[HSE06] perovskite AlTi3C, +1.2% biaxial strain parallel to (001): volume = 15 Å³ per atom
[GGA-PBEsol] ZnCu2Au (I-4m2): elastic Debye temperature = 255.8 K
[MACE-MPA-0 (machine-learned potential)] GaAl3Ca4As4O4 (P1): shear modulus (Hill average) = 19.26 GPa, Young's modulus (Hill average) = 52.48 GPa, Poisson's ratio (Hill average) = 0.363, longitudinal speed of sound in a polycrystal = 5.035 km/s, transverse speed of sound in a polycrystal = 2.338 km/s, elastic Debye temperature = 289.4 K
[HSE06+D3(BJ)] WTaS3Se (P3m1): volume = 18 Å³ per atom
[HSE06] ZnNa2SiSe2S2 (C2) (remark: doubtful: it relaxed to a cell whose proportions differ from the given one's by over 8%): lowest optical phonon at the zone centre (negative if imaginary) = 66.63 cm⁻¹
[r²SCAN] CuAu2SbSe4 (I-42m), pressurized to 0.5 GPa (remark: without LO-TO splitting): top optical phonon = 188 cm⁻¹
[GGA-PBEsol] Au2BaO2 (I41/amd): elastic constant C13 = 69.92 GPa, elastic constant C33 = 172.2 GPa, elastic constant C44 = 1.72 GPa, Poisson's ratio (Hill average) = 0.435
[LDA] NbTa5N6 (Imm2) (remark: doubtful: it includes the strain energy of another functional's geometry): energy of formation = -1.6 eV per atom
[TPSS] YNi2Ge (R-3m): energy of formation = -0.6 eV per atom
[MACE-MPA-0 (machine-learned potential)] Rb3SeO4H (P-43m) (remark: without LO-TO splitting): top optical phonon = 745 cm⁻¹
[HSE06] Al5CoY (P4/mmm), [100] axis strained uniaxially by +1%: lowest optical phonon at the zone centre (negative if imaginary) = 157.8 cm⁻¹
[HSE06] PdBaSiGe2 (I4mm), +3% biaxial strain parallel to (100) (remark: without LO-TO splitting): top optical phonon = 264 cm⁻¹
[GGA-PBEsol] Ti6Ge2Si (P-62m) (remark: without LO-TO splitting): top optical phonon = 470 cm⁻¹
[GGA-PBEsol] TaHfAsP (P-6m2) (remark: without LO-TO splitting): top optical phonon = 414 cm⁻¹
[HSE06] Sn3AsO4F3 (R3): calculated band gap = 4.6 eV
[r²SCAN] Be2Zn3CdSe3STe2 (P1): energy of formation = -0.7 eV per atom
[PET-MAD-S 1.6+D3(BJ) (machine-learned potential)] Zn3Hg2CdSe6 (P3m1): volume = 26 Å³ per atom
[MACE-MPA-0+D3(BJ) (machine-learned potential)] Mg4Rb2KCsP4 (I4mm), -1% biaxial strain parallel to (100): volume = 25 Å³ per atom
[PET-MAD-S 1.6 (machine-learned potential)] Zn2Mg2La (I4/mmm) (remark: doubtful: the cell is unstable against strain in DFT): bulk modulus = 55 GPa
[HSE06] Lu2MgSiO6 (I4/m): energy of formation = -3.2 eV per atom
[HSE03] Hf4N (Pm-3m), -0.75% uniaxial strain along [001]: volume = 18 Å³ per atom
[AM05] CdRhMg4 (P4/mmm): density of states within about 0.2 eV of the Fermi level = 0.332 states/eV per atom
[LDA] Zn3HgSeTe3 (Pmm2) (remark: without LO-TO splitting): top optical phonon = 207 cm⁻¹
[GGA-PBEsol] HfGe (Cmcm): calculated band gap = 0.0 eV [experiment: HfGe (Pnma): band gap = 0 eV (metallic, no gap)]
[GFN1-xTB (tight binding)] rutile RuO2 (remark: without LO-TO splitting): top optical phonon = 532 cm⁻¹ [experiment: highest zone-centre phonon = 715 cm⁻¹ (rutile, B2g, highest of Raman-active modes only, Raman scattering)]
[PBEsol+DMFT] Ni2Ta3 (I4/mmm): largest lasting moment of a d shell in the paramagnet = 0.043 μB, largest instantaneous moment of a d shell = 1.042 μB, mass enhancement of the quasiparticles = 1.082
[r2SCAN+D4] ordered BaTe0.25Se0.75 (R-3m): calculated smallest direct gap = 2.328 eV
[r²SCAN] KLa2NbO6 (C2/m), -2% biaxial strain in the (001) plane (remark: without LO-TO splitting): top optical phonon = 798 cm⁻¹
[r2SCAN+SOC] Ir7Ti (Fm-3m), +2% biaxial strain parallel to (001): density of states within about 0.2 eV of the Fermi level = 0.659 states/eV per atom, energy relative to the unstrained cell = 20.62 meV/atom, mean in-plane stress, positive in tension = 11.18 GPa
[AM05] In2AlY6Mg3 (Immm) (remark: doubtful: it includes the strain energy of another functional's geometry): energy of formation = -0.3 eV per atom
[BEEF-vdW] MgInZn2 (Cmmm) (remark: doubtful: it relaxed to a cell whose proportions differ from the given one's by over 8%): density of states within about 0.2 eV of the Fermi level = 0.335 states/eV per atom, mean Fermi velocity = 12.88 10⁵ m/s
[rSCAN] Ni3IrY2 (R-3m): calculated band gap = 0.0 eV